Computed values

EAM (force field) predicts that β-Ta (P4_2/mnm) (ε_biax = +1% in the (001) plane) has a V/N of 18.5 A^3/atom. When unstrained Ta (P-421m) is measured, the volume is 18.44 Å³/atom (295 K, diffraction).
PET-OMat-S (machine-learned potential) gives Mn2SeTe (P-4m2) (remark: not the ground state) a V/N of 28.9 A^3/atom.
PET-OMat-S (machine-learned potential) predicts that In2NiCo (P4/mmm) has a V/N of 15.5 A^3/atom.
DFT-PBE gives rhombohedral Al4C3 (ε_biax = +0.8% in the (0001) plane) a V/N of 11.8 A^3/atom. As measured, unstrained Al4C3 (R-3m) has a volume of 11.42 Å³/atom (diffraction).
DFT (LDA) gives MgTe (F-43m) (3 GPa) a V/N of 30.8 A^3/atom. As measured, MgTe (P63mc) at ambient pressure has a volume of 32.42 Å³/atom (diffraction).
RPBE gives Bi2Se2Te (I-4m2) a V/N of 38.4 A^3/atom. Measurements on Bi2Se2Te (R-3m) find a volume of 29.43 Å³/atom (diffraction).
PET-MAD-S 1.6 (machine-learned potential) gives In3PAsSb (P3m1) a V/N of 29.5 A^3/atom.
SevenNet-l3i5 (machine-learned potential) gives perovskite-type Rh3LaB a V/N of 15.8 A^3/atom. As measured, it has a volume of 15.27 Å³/atom (diffraction).
DFT-r2SCAN predicts that cubic PbTiO3 (Pm-3m) has a V/N of 12.2 A^3/atom. When PbTiO3 (P4mm) is measured, the volume is 12.63 Å³/atom (diffraction).
DFT-r2SCAN predicts that SiGeP2O (P2_1) has a V/N of 19.2 A^3/atom.
DFT-PBEsol gives TiZrHf2O8 (P-4m2) a V/N of 10.6 A^3/atom.
PET-MAD-S 1.6 (machine-learned potential) gives Pb3Si2C3 (Pm) a V/N of 21.7 A^3/atom.
PBE+D3(BJ) predicts that GaB3N3P (P3m1) has a V/N of 13.0 A^3/atom.
PBE+U predicts that Ni3InF7 (Imma) has a V/N of 13.1 A^3/atom.
DFT (LDA) predicts that AlGaAsSb (R3m) ([0001] axis strained uniaxially by +2%) has a V/N of 25.3 A^3/atom.
DFT-r2SCAN predicts that Al10MoW (P312) (16 GPa) has a V/N of 13.7 A^3/atom.